DFT results

According to PET-OMat-S (machine-learned potential), Ir5RuCr2 (I4/mmm) has a formation energy from the elements of -0.2 eV atom⁻¹.
According to DFT-r2SCAN, Ag3ZrY2 (P-3m1) (keeping the Y2ZrRh3 lattice) has a nearest-neighbor distance averaged over all atoms of 2.894 Å and a mean distance between the Ag site and its first-shell neighbors of 3.066 Å.
According to DFT-PBEsol, Cd2ZnFe9 (Cmmm) (remark: doubtful) has a cell volume per atom of 12 Å^3/atom.
At the DFT-HSE06 level, barium triselenide (BaSe3) (P-421m) shows a computed minimum direct energy gap of 1.967 eV. Experimentally, it has a smallest direct gap of 1.7 eV (powder, optical absorption edge).
At the PET-OMat-S (machine-learned potential) level, PdAuIn2 (Fm-3m) shows a cell volume per atom of 19 Å^3/atom.
At the DFT-r2SCAN level, lanthanum fluoroselenide (LaSeF) (P-6m2) shows a cell volume per atom of 21 Å^3/atom.
According to DFT-PBEsol, K2RbH2F (I4/mmm) has a lowest optical-branch frequency at the BZ center (negative for an imaginary mode) of 61.51 cm^-1, an average ε_∞ of 2.596, a long-wavelength index of refraction (isotropic average) of 1.611 and a linear birefringence (e-ray index minus o-ray index) of 0.003.
At the PET-MAD-S 1.6 (machine-learned potential) level, ZrAuGa2 (P4/mmm) shows a bulk modulus B_0 of 100 GPa.
At the DFT-HSE06 level, Ir3Zn (P4/mmm) shows a C13 of 198.4 GPa, a C33 of 370.4 GPa, a C44 of 134.5 GPa, a ν_H of 0.277, a polycrystalline longitudinal elastic wave velocity v_l of 4.988 km/s and a transverse sound velocity v_t of the polycrystalline aggregate of 2.769 km/s.
According to PET-OMAD-S+D3(BJ) (machine-learned potential), silver aluminium oxide (AgAlO2) (Pna21) (strained +2.4% in shear between [001] and [010]) has an E_strain of 0.642 meV atom⁻¹ and a τ_shear of 0.701 GPa.
According to PET-OMAD-S (machine-learned potential), AgAu5 (Cmmm) (-1% strain applied along the [010] axis) has an E_strain of 0.237 meV atom⁻¹ and a uniaxial tensile stress (negative in compression) of -0.449 GPa.
According to r2SCAN+D3(BJ), disilicon hexabromide (SiBr3) (R-3) has a cell volume per atom of 34 Å^3/atom. Experiment gives SiBr3 (C2/m) a volume of 33.76 Å³/atom (173 K, diffraction).
According to DFT-r2SCAN, aluminum orthoniobate (AlNbO4) (F-43m) has a cell volume per atom of 24 Å^3/atom.
According to DFT-r2SCAN, ordered Ga0.5Al0.5P0.75As0.25 (P3m1) has a crystal density of 3.570 g/cm^3, a nearest-neighbor distance averaged over all atoms of 2.380 Å, a cell length a of 3.891 Å, a c lattice constant of 12.82 Å and an As-site bond length averaged over the 4 nearest neighbours of 2.428 Å.
At the DFT-HSE06 level, Cu2GeS3 (Imm2) (-2.25% uniaxial strain along [010]) shows a cell volume per atom of 18 Å^3/atom.
At the DFT-PBEsol level, CuAu-type copper indium disulfide shows a cell volume per atom of 21 Å^3/atom. When CuInS2 (I-42d) is measured, the volume is 21.04 Å³/atom (diffraction).